Computed values

compound; space group; case; functional; computed VBM–CBM gap [eV]; lab value
wurtzite ZnS; -; -; r2SCAN meta-GGA; 2.59; band gap 3.91 eV (2H, 2 K, gap at Gamma)
V₂MoO₈; -; freestanding sheet, +1% uniaxial strain along a shortest lattice vector, other dimensions held; DFT (PBEsol); 1.05; -
cubic LaAlO₃; -; +3% uniaxial strain along [110]; GW (G0W0@PBE); 4.37; unstrained LaAlO3 (perovskite): band gap 5.6 eV (d-state bandgap)
orthorhombic LuYGa₂O₆; Imm2, #44; -; B3LYP+D3(BJ)-ATM; 5.90; -
cubic BaCaHf₂O₆; Fm-3m, #225; -; HSE06@PBE; 5.43; -
monoclinic In₂AlGaO₆; Cm, #8; -0.75% biaxial strain in the (001) plane; PBE0@PBE; 4.56; -
monoclinic GaAl₅As₆; Pm, #6; -; HSE06@PBE; 2.07; -
monoclinic Ge₆S₃Se₂Te; P2/m, #10; -; DFT-LDA; 0.00; -
wurtzite ZnO; P6₃mc, #186; -; DFT-LDA; 0.73; band gap 3.3 eV (hexagonal)
monoclinic ScTaCl₈; P2, #3; -; PBE+D3(BJ); 2.07; -
rhombohedral HfZrSe₄; R-3m, #166; -; DFT (PBEsol); 0.00; -
trigonal LaScO₃; P3m1, #156; -; HSEsol; 5.13; LaScO3 (Pnma): band gap 6.0 eV (onset of optical conductivity)
hexagonal Hg₃B₂Ge₃C₂; P-6m2, #187; -; optB86b-vdW; 0.00; -
Sn₂NBr; -; freestanding sheet, +0.8% uniaxial strain in its plane, at right angles to a shortest lattice vector; WC; 0.66; -
RuB4; Pnnm; -; DFT (PBEsol); 0.00; -
alpha-NaS; P-62m; +2.4% biaxial strain in the (0001) plane, other dimensions held; GLLB-SC; 2.28; -
trigonal Al₃P₂As; P3m1, #156; +2.25% shear strain between [11-20] and [1-100]; HSE06@PBE; 1.89; -
rhombohedral SnSi₄CGe₄; R3m, #160; at 3 GPa; GFN1-xTB (tight binding); 0.00; -
Mo2S3Se; -; sheet, +1% biaxial strain in its plane; DFT (PBE); 1.39; -
MoSTe; -; freestanding sheet; AM05; 1.06; -
tetragonal SnSi₃; P-4m2, #115; -; GW (G0W0@PBE); 0.64; -
WZ AlAs; -; -; GW (G0W0@PBE); 2.36; AlAs (F-43m): band gap 2.16 eV
monoclinic Mo₄SSe₃Te₄; Pm, #6; -2.4% uniaxial strain along [010], other dimensions held; r²SCAN+rVV10; 0.49; -
orthorhombic Sc₃Al₂N₅; Immm, #71; +3% shear strain between [100] and [001]; DFT (PBE); 0.56; -